Computed values

CdHg3Te4 (R3m) by GAM (remark: without LO-TO splitting) → highest optical phonon frequency at Γ 126 cm-1
rhombohedral KNaLiAs (R3m, rhombohedral) by PBEsol (remark: without LO-TO splitting) → highest optical phonon frequency at Γ 323 cm-1
tetragonal Au4Al3 (I4/mmm, tetragonal) by r²SCAN (remark: without LO-TO splitting) → highest optical phonon frequency at Γ 348 cm-1
tetragonal Mo4PdSi5 (P4/mmm, tetragonal) by PBEsol (remark: without LO-TO splitting) → highest optical phonon frequency at Γ 301 cm-1
hexagonal Cu3Sn (P6_3/mmc, hexagonal), +2% (0001) biaxial strain, out-of-plane dimension fixed by PET-OMAD-S (machine-learned potential) (remark: without LO-TO splitting) → highest optical phonon frequency at Γ 204 cm-1
hexagonal LaCuTe (P-6m2, hexagonal) by r²SCAN (remark: without LO-TO splitting) → highest optical phonon frequency at Γ 193 cm-1
tetragonal NbPd2Al (P4/mmm, tetragonal), pressurized to 2 GPa by r²SCAN (remark: without LO-TO splitting) → highest optical phonon frequency at Γ 319 cm-1
rhombohedral SiGe (R-3m, rhombohedral) by HSE06 (remark: without LO-TO splitting) → highest optical phonon frequency at Γ 498 cm-1; vs measured: Si0.5Ge0.5 (diamond-type random alloy, Fd-3m): highest zone-centre phonon 490 cm⁻¹ (film, 300 K, Raman scattering)
ScGaAl2N4 (P-42m) by r²SCAN (remark: without LO-TO splitting) → highest optical phonon frequency at Γ 718 cm-1
AgGa2AsTe2 (I-4m2) by r²SCAN (remark: without LO-TO splitting) → highest optical phonon frequency at Γ 248 cm-1
rhombohedral Mg2Pt3As (R-3m, rhombohedral), at the lattice parameters of Mg2Ni3As by SevenNet-0 (machine-learned potential) (remark: without LO-TO splitting) → highest optical phonon frequency at Γ 393 cm-1
cubic CaRhCu4 (F-43m, cubic) by PET-MAD-S 1.6 (machine-learned potential) (remark: without LO-TO splitting) → highest optical phonon frequency at Γ 316 cm-1
tetragonal CdMg4O5 (I-4m2, tetragonal), +6.75% shear deformation between [001] and [100] by r²SCAN (remark: without LO-TO splitting) → highest optical phonon frequency at Γ 657 cm-1
wurtzite zinc sulfide, +4.5% shear deformation between [1-100] and [0001] by PBEsol (remark: without LO-TO splitting) → highest optical phonon frequency at Γ 338 cm-1; vs measured: unstrained ZnS (F-43m): highest zone-centre phonon 276.9 cm⁻¹ (inelastic neutron scattering at room temperature)
trigonal Li2ZrP2 (P-3m1, trigonal) by HSE12s+SOC (remark: without LO-TO splitting) → highest optical phonon frequency at Γ 430 cm-1
cubic PdSnTe (F-43m, cubic) by HSE06 (remark: without LO-TO splitting) → highest optical phonon frequency at Γ 104 cm-1